Crystal, Symmetry, Case, experimental value, Functional, Remark, Result
CaTa2O6, P42/mnm, -, -, DFT-PBEsol, -, hole mass (harmonic mean over directions) 2.498 m_e
W2MoCrN4, "P3m1, trigonal", -, -, DFT-PBEsol, -, volume 9 Å³ per atom
SnGeO4, "P21/c, monoclinic", -, -, DFT-PBE, -, volume 10 Å³ per atom
CdZnAl4O8, F-43m, -, -, DFT-PBE, doubtful: it includes the strain energy of another functional's geometry, formation energy -2.5 eV per atom
Al2Ga2PSb3, "Amm2, orthorhombic", 1 GPa, -, PW91, -, volume 27 Å³ per atom
SiGe, "R-3m, rhombohedral", -1.5% biaxial strain parallel to (11-20), -, DFT-PBE, -, "energy relative to the unstrained cell 5.535 meV/atom; mean in-plane stress, positive in tension -2.698 GPa"
hexagonal Na3Sb, P63/mmc, +3% uniaxial strain along [1-100], "Na3Sb (hexagonal, P63/mmc): band gap 1.1 eV (n-type photocathode)", GW (G0W0@PBEsol), -, computed smallest direct gap 0.916 eV
Cd4SeTe3, P3m1, +2% biaxial strain in the (0001) plane, -, r²SCAN+rVV10, -, hole mass (harmonic mean over directions) 0.229 m_e
YOs3AlSi, "P63/mmc, hexagonal", -, -, MACE-MPA-0 (machine-learned potential), without LO-TO splitting, highest zone-center phonon frequency 359 cm⁻¹
wurtzite InSb, -, -, "InSb (F-43m): longitudinal speed of sound 3.59 km/s (293 K), transverse speed of sound 1.91 km/s (293 K), Debye temperature 202 K; InSb (sphalerite, F-43m): Poisson's ratio 0.27; InSb (zinc blende, F-43m): microindentation hardness 225 kgf/mm² (20 g load, PMT-3 microhardness tester)", DFT (LDA), doubtful, elastic constant C44 17.50 GPa; Poisson's ratio (Hill average) 0.303; Vickers hardness (empirical estimate) 3.179 GPa; longitudinal speed of sound in a polycrystal 3.577 km/s; transverse speed of sound in a polycrystal 1.902 km/s; elastic Debye temperature 195.8 K
SnSi2C3, "P3m1, trigonal", -, -, PET-OMat-S (machine-learned potential), -, volume 12 Å³ per atom
TlIn3N4, "P3m1, trigonal", -, -, GFN1-xTB (tight binding), -, elastic constant C44 22.07 GPa
η2-AlCu, C2/m, +1.2% biaxial strain in the (001) plane, -, EAM (force field), -, "energy relative to the unstrained cell 3.665 meV/atom; mean in-plane stress, positive in tension 3.400 GPa"
GeSi3O8, "P321, trigonal", -, -, SevenNet-0+D3(BJ) (machine-learned potential), -, volume 16 Å³ per atom
Sn2GeSiO8, I-4, -, -, SevenNet-0 (machine-learned potential), -, shear modulus (Hill average) 43.19 GPa; Young's modulus (Hill average) 120.0 GPa; elastic constant C11 331.0 GPa; elastic constant C12 196.3 GPa; elastic constant C13 124.9 GPa; elastic constant C33 183.9 GPa
Co4GaGe3, "R3, rhombohedral", +2% biaxial strain parallel to (11-20), -, DFT-PBEsol, doubtful, energy relative to the unstrained cell 8.597 meV/atom
Ca3P2, "P-3m1, trigonal", +2% axial strain in the [11-20] direction, -, PET-OMat-S (machine-learned potential), doubtful: it relaxed to a cell whose proportions differ from the given one's by over 8%, volume 27 Å³ per atom
YAlO3, "R-3c, rhombohedral", -, YAlO3 (P63/mmc): volume 12.34 Å³/atom (diffraction), DFT-PBEsol, -, volume 10 Å³ per atom
CrReS4, "P2/m, monoclinic", -, -, PET-OMat-S (machine-learned potential), -, bulk modulus 59 GPa
ZrCrN2, "P-3m1, trigonal", -, -, DFT-PBEsol, not the ground state, longitudinal speed of sound in a polycrystal 7.999 km/s; transverse speed of sound in a polycrystal 4.674 km/s; elastic Debye temperature 707.4 K
Zr2GaBi, Amm2, +3% shear strain between [001] and [010], -, PET-MAD-S 1.6 (machine-learned potential), -, energy relative to the unstrained cell 2.404 meV/atom; shear stress 1.097 GPa
PbZnS2, "R-3m, rhombohedral", -, -, MACE-MPA-0 (machine-learned potential), -, lowest optical phonon at the zone centre (negative if imaginary) -49.63 cm⁻¹
SnCdSeTe, "P4mm, tetragonal", -, -, DFT (LDA), -, formation energy -0.3 eV per atom
In2O, "Pn-3m, cubic", -, -, DFT-PBEsol, -, computed band gap 0.0 eV